[rVV10] rutile MgF2: calculated energy gap = 6.6 eV; vs experimental value: band gap = 12.4 eV (reflectance)
[PET-OMat (a learned potential that was trained on PBE), at its own relaxed structure and not DFT's] Heusler Pd2TiIn: V/N = 17 Å³/atom
[r2SCAN+rVV10] zinc-blende InP in F-43m: highest Γ phonon frequency (with NAC) = 342 cm^-1, LO(Γ) frequency = 342 cm^-1; vs experimental value: zone-centre LO phonon = 10.35 THz
[BLYP] Cr2N in P-31m, trigonal: lattice parameter a = 4.852 Å, lattice constant c = 4.535 Å; vs experimental value: a = 4.8, c = 4.47 Å (ε, hexagonal)